Simulation summary

Calculations on PdNiIn3 (P3m1) (-1.5% uniaxial strain along [0001]) with PBEsol yield a strain averaged over the two transverse directions of 0.447 %. Calculations on GaAlBAs3 (P3m1) with HSE06@PBE yield a calculated Eg of 0.84 eV. Calculations on Sc4O4TeSe (Cmmm, no. 65) with r2SCAN (remark: doubtful) yield a direction-averaged hole mass mh (harmonic mean) of 0.474 m_e. With PBEsol, we obtain for Co4MoTi (Pmma, no. 51) an atomic volume of 11.7 Å³ per atom. Experimentally, NaS (R-3m) has a volume of 26.23 Å³/atom (diffraction). Calculations on NaS (Pm-3m) with PET-OMat-S (machine-learned potential) yield an atomic volume of 19.7 Å³ per atom. Calculations on L11 AgPt with CHGNet 0.3.0 (machine-learned potential) yield an atomic volume of 16.5 Å³ per atom. Experimentally, ScLiCs2Cl6 (R-3m) has a volume of 27.66 Å³/atom (diffraction). Calculations on ScLiCs2Cl6 (R-3m, no. 166) with PBEsol yield an atomic volume of 26.7 Å³ per atom. In the lab, GeBi2Te4 (R-3m) shows a volume of 29.61 Å³/atom (diffraction). Calculations on GeBi2Te4 (I-4m2, no. 119) with PET-MAD-S 1.6 (machine-learned potential) yield an atomic volume of 33.7 Å³ per atom. Calculations on Nb2AgNaO6 (R3, no. 146) with mBJ (remark: doubtful) yield a direction-averaged hole mass mh (harmonic mean) of 2.750 m_e. With PBE+D3(BJ), we obtain for Hf2ZrS6 (P-3m1) (+1.5% uniaxial strain along [1-100], other dimensions held) a frequency of the lowest Γ-point optical mode (negative values denote imaginary frequencies) of 21.00 cm⁻¹, an average high-frequency dielectric constant of 9.137 and a directionally averaged long-wavelength refractive index of 3.023. Calculations on VHf2NbO8 (I-4) with AM05 yield a largest atomic spin magnetic moment of 1.433 μB. Calculations on hcp La (P63/mmc) with PBEsol yield an average electron speed at the Fermi level of 3.587 10⁵ m/s. With PBEsol, we obtain for MgCd5S6 (P31m) (+1% uniaxial strain along [0001]) an atomic volume of 24.5 Å³ per atom. With PET-OMat-S (machine-learned potential), we obtain for La2PdZn (P4/mmm) a G_VRH of 11.32 GPa, an aggregate Young's modulus Y (VRH) of 31.64 GPa, an elastic stiffness coefficient c11 of 78.87 GPa, an elastic stiffness coefficient c12 of 45.97 GPa, an elastic stiffness coefficient c13 of 43.62 GPa and an elastic stiffness coefficient c33 of 53.34 GPa. With PET-OMAD-S (machine-learned potential), we obtain for Bi2Pt8Te (P4/mmm, no. 123) (at p = 4.5 GPa) an atomic volume of 17.7 Å³ per atom. Calculations on chalcopyrite NaPN2 ((001) plane strained biaxially by -2.4%, remaining dimensions unchanged) with GW (G₀W₀@PBEsol) yield a calculated minimum direct energy gap of 6.846 eV. With GFN1-xTB (tight binding), we obtain for ordered In0.4Ga0.4Al0.2N (R3m, no. 160) an atomic volume of 12.2 Å³ per atom. With rSCAN, we obtain for Ti3CN2 (Cmcm, no. 63) a DOS near EF (about ±0.4 eV) of 0.347 states/eV per atom. Calculations on ordered CuGa0.5Al0.5O2 (C2/m, no. 12) with r2SCAN yield a crystal density of 5.719 g/cc, a mean nearest-neighbour (NN) spacing of 1.881 Å, a cell parameter a of 11.51 Å, a cell length b of 2.906 Å, a lattice parameter c of 5.050 Å and a lattice angle β of the conventional cell of 98.38 °. When unstrained TiSrO3 (Pm-3m) is measured, the volume is 11.91 Å³/atom (diffraction). Calculations on tausonite (TiSrO3) (-1% [001] uniaxial strain) with optB88-vdW yield an atomic volume of 12.1 Å³ per atom. With PBE, we obtain for ordered Sc0.5In0.25Al0.25N (Pmmm, no. 47) ((001) plane strained biaxially by -0.75%) a me* of 0.27 m_e. As measured, GaN (F-43m) has a Knoop hardness of 1830 kgf/mm² (zincblende). As measured, GaN (F-43m) has a Young's modulus of 293 GPa (film, Berkovich nanoindentation). As measured, GaN (P63mc) has a Poisson's ratio of 0.18 (single crystal, 298 K). As measured, GaN (hexagonal, P63mc) has a shear modulus of 121 GPa (Voigt average of measured single-crystal stiffnesses). Calculations on zinc-blende GaN (F-43m) with PBE+D3 yield a G_VRH of 102.3 GPa, an aggregate Young's modulus Y (VRH) of 257.2 GPa, an energy relative to wurtzite of 4.50 meV atom⁻¹, a Poisson's ratio (Voigt–Reuss–Hill average) of 0.257 and a Vickers hardness predicted by an empirical model of 15.45 GPa. With WC, we obtain for Zr3VC4 (Pm-3m) a DOS near EF (about ±0.2 eV) of 0.340 states/eV per atom. Experimentally, unstrained CsI (Pm-3m) has a volume of 47.62 Å³/atom (diffraction). Calculations on CsI (Fm-3m) (-1.5% biaxial strain in the (001) plane) with PBE+D3(BJ)+SOC yield an atomic volume of 55.4 Å³ per atom.